First-principles data

r²SCAN predicts that KRbAu$_{2}$ (Fm$\bar{3}$m, #225) (-2.4% isotropic strain within the (001) plane) (remark: without LO-TO splitting) has a highest phonon wavenumber at q = 0 (without LO–TO splitting) of 110 cm-1. GGA-PBE predicts that Hf$_{4}$NbC$_{5}$ (R$\bar{3}$m, #166) (constrained to the Ta$_{4}$NbC$_{5}$ lattice) has a ⟨d$_{NN}$⟩ of 2.229 Å and an average Hf-site bond length (6 nearest neighbors) of 2.247 Å. vdW-DF predicts that Sc$_{2}$AuZnGe$_{2}$ (Pmm2, #25) has a V/N of 19.1 A^3/atom. GGA-PBE gives Ca$_{2}$Co$_{3}$P$_{4}$ (I4/mmm, #139) a maximum site-projected spin moment of 0.000 μ_B. LAK gives rock-salt AlAs (+3% equibiaxial strain in (001), other strain components zero) a near-Fermi-level density of states (DOS, window half-width ≈ 0.2 eV) of 0.389 states/eV per atom, a mean magnitude of the group velocity on the Fermi surface of 7.125 10⁵ m/s, a strain energy of 20.69 meV/atom and a ⟨σ$_{∥}$⟩ (tension positive) of 5.475 GPa. GW (G0W0 from PBE) predicts that r-BN has a theoretical energy band gap of 5.78 eV. When it is measured, the optical gap is 5.95 eV (3-layer polytype, 8 K, micro-photoluminescence). HSE06@PBE predicts that K$_{2}$PdC$_{2}$ (P$\bar{3}$m1, #164) has a theoretical energy band gap of 2.34 eV. In experiments on it, the optical gap is 2.55 eV (at the absorption edge's inflection point, at an unstated temperature, by diffuse reflectance, on a powder). GGA-PBE predicts that ZrNb (P2$_{1}$/m, #11) has a near-Fermi-level density of states (DOS, window half-width ≈ 0.2 eV) of 1.502 states/eV per atom and a mean magnitude of the group velocity on the Fermi surface of 2.966 10⁵ m/s. GGA-PBE predicts that Hf2ZrTaO8 (Pmm2) has a maximum distance from Ta to its first-shell neighbors of 2.049 Å. LDA (VWN) gives orthorhombic WP (uniaxial strain ε = +1% along [100]) a near-Fermi-level density of states (DOS, window half-width ≈ 0.2 eV) of 0.438 states/eV per atom. PET-OMAD-S (machine-learned potential) gives Ti$_{5}$CN$_{4}$ (R$\bar{3}$m, #166) an E$_{form}$ of -1.78 eV per atom. MACE-MPA-0 (machine-learned potential) predicts that α-W2C (P-3m1) (+0.8% biaxial strain in the (0001) plane) has a V/N of 12.7 A^3/atom. GGA-PBE predicts that α-cristobalite SiO$_{2}$ (uniaxial strain ε = -1% along [110]) (remark: doubtful: the reference from which the result counts may be unsound) has a V/N of 14.1 A^3/atom. In the lab, unstrained SiO2 (P41212) shows a volume of 14.35 Å³/atom (diffraction). GGA-PBEsol gives CrReS$_{6}$ (P4/m, #83) (under 20 GPa pressure) a near-Fermi-level density of states (DOS, window half-width ≈ 0.2 eV) of 0.390 states/eV per atom. rev-vdW-DF2 gives Re2 S1 Se1 Te2 (P3m1, no. 156) a near-Fermi-level density of states (DOS, window half-width ≈ 0.2 eV) of 0.922 states/eV per atom. optB88-vdW predicts that Ag3Na5O4 (I4/mmm) (on the lattice of In3Na5O4) has a theoretical energy band gap of 0.00 eV.